{"formula": "HgZn4S2Te3", "sg": "R3m", "case": "+0.5% biaxial strain in the (0001) plane", "xc": "PET-OMAD-S (machine-learned potential)", "energy relative to the unstrained cell [meV/atom]": 0.337, "mean in-plane stress, positive in tension [GPa]": 0.439}
{"formula": "CaY2GaO", "sg": "P4/mmm", "xc": "DFT (PBEsol)", "computed band gap [eV]": 0.00}
{"formula": "TaNb2Se6H3", "sg": "Cm", "case": "ordered, space group Cm, 33% unlike pairs", "xc": "r²SCAN+D3(BJ)", "volume [Å³/atom]": 16.8}
{"formula": "Mg3Cd2Zn3O8", "sg": "Cm", "case": "at a pressure of 6 GPa", "xc": "DFT (r2SCAN)", "hole mass (harmonic mean over directions) [m_e]": 1.107}
{"formula": "Yb3PbC", "sg": "Pm-3m", "xc": "DFT (PBEsol)", "remark": "without LO-TO splitting", "highest zone-center phonon [cm-1]": 339}
{"formula": "Bi2O2S", "sg": "Pnnm", "case": "+1% biaxial strain in the (100) plane", "xc": "r²SCANh", "computed smallest direct gap [eV]": 2.158}
{"formula": "Nb8Ni3Ru", "sg": "C2/m", "xc": "DFT (PBEsol)", "lowest optical phonon at the zone centre (negative if imaginary) [cm⁻¹]": 89.43}
{"formula": "C6H21BN3P", "sg": "Cc", "xc": "r²SCAN+D3(BJ)", "volume [Å³/atom]": 7.9, "experimental value": "volume = 8.66 Å³/atom (158 K, diffraction)"}
{"formula": "C2Cl2FNS", "sg": "P212121", "case": "biaxial ε_∥ = +1.2%, (001) plane", "xc": "r²SCAN+D3(BJ)", "computed smallest direct gap [eV]": 4.000}
{"formula": "ordered Mo3As0.75P0.25", "sg": "Fm-3", "xc": "PET-MAD-S 1.6 (machine-learned potential)", "remark": "without LO-TO splitting", "highest zone-center phonon [cm-1]": 288}
{"formula": "Sc4RhCu2Pb", "sg": "R-3m", "xc": "DFT (PBEsol)", "density of states within about 0.2 eV of the Fermi level [states/eV per atom]": 0.772}
{"formula": "Fe5Sn", "sg": "P4/mmm", "xc": "PET-OMat-S (machine-learned potential)", "remark": "without LO-TO splitting", "highest zone-center phonon [cm-1]": 271}
{"formula": "Li2MgTiS4", "sg": "I-4", "xc": "PET-MAD-S 1.6 (machine-learned potential)", "shear modulus (Hill average) [GPa]": 13.07, "Young's modulus (Hill average) [GPa]": 35.32, "elastic constant C11 [GPa]": 50.29, "elastic constant C12 [GPa]": 31.66, "elastic constant C13 [GPa]": 35.68, "elastic constant C33 [GPa]": 50.91}
{"formula": "CrCo4Ga3", "sg": "P4/mmm", "xc": "WC", "volume [Å³/atom]": 11.5}
{"formula": "CsSbN2", "sg": "Fd-3m", "xc": "DFT (PBEsol)", "volume [Å³/atom]": 22.1}
{"formula": "PbSnCd2Se4", "sg": "R3m", "xc": "GW (G0W0@r²SCAN)", "computed band gap [eV]": 0.48}
{"formula": "Hf3SnO8", "sg": "R-3m", "case": "at 15 GPa", "xc": "DFT (PBEsol)", "remark": "doubtful: two programs disagree under PBEsol", "electron effective mass [m_e]": 0.97}
{"formula": "Cs2IrCl4IBr", "sg": "I4mm", "xc": "MACE-MPA-0 (machine-learned potential)", "volume [Å³/atom]": 36.2}
{"formula": "palladium silicide", "sg": "Fm-3m", "xc": "DFT (LDA)", "remark": "without LO-TO splitting", "highest zone-center phonon [cm-1]": 338}
{"formula": "La3CuTiS7", "sg": "P63", "xc": "hybrid DFT (HSE06)", "elastic constant C33 [GPa]": 83.52, "elastic constant C44 [GPa]": 31.02, "Poisson's ratio (Hill average)": 0.297, "longitudinal speed of sound in a polycrystal [km/s]": 4.778, "transverse speed of sound in a polycrystal [km/s]": 2.567, "elastic Debye temperature [K]": 300.4}
{"formula": "yttrium orthoaluminate", "sg": "Pnma", "case": "biaxial ε_∥ = +3%, (100) plane", "xc": "DD-PBE0", "computed band gap [eV]": 7.64}
{"formula": "ScHfTi2N4", "sg": "P2/m", "xc": "DFT (PBEsol)", "volume [Å³/atom]": 10.2}
{"formula": "H8Zn3P2O12", "sg": "P21/c", "xc": "DFT (r2SCAN)", "formation energy [eV/atom]": -1.62, "experimental value": "H8Zn3P2O12 (α-hopeite, Pnma): formation enthalpy = -4102 kJ/mol (298 K)"}
{"formula": "GaAlPAs", "sg": "Pmm2", "case": "+2.25% (100) biaxial strain, out-of-plane dimension fixed", "xc": "QSGW", "computed band gap [eV]": 2.08}
{"formula": "LaRuGa3", "sg": "I4mm", "xc": "DFT (PBEsol)", "density of states within about 0.2 eV of the Fermi level [states/eV per atom]": 0.608}
{"formula": "RhSeBr", "sg": "P3m1", "xc": "r²SCAN+rVV10", "computed smallest direct gap [eV]": 1.395}
{"formula": "NaGaCr2O8", "sg": "C2/m", "case": "+3.6% (100) biaxial strain, out-of-plane dimension fixed", "xc": "DFT (PBEsol)", "remark": "doubtful", "hole mass (harmonic mean over directions) [m_e]": 2.144}
{"formula": "Cr3AgO8", "sg": "C2/m", "xc": "DFT (PBEsol)", "magnetic moment [μB/atom]": 0.25}
{"formula": "Li2HgGeS3Se", "sg": "Cm", "xc": "AM05", "volume [Å³/atom]": 22.2}
{"formula": "ordered InAs0.5P0.5", "sg": "Imm2", "xc": "DFT (PBEsol)", "volume [Å³/atom]": 21.4}
{"formula": "Ag4Cu3", "sg": "I4/mmm", "xc": "hybrid DFT (HSE06)", "formation energy [eV/atom]": 0.06}
{"formula": "ordered Nb3Al0.5Ga0.5", "sg": "Amm2", "xc": "DFT (PBEsol)", "formation energy [eV/atom]": -0.21}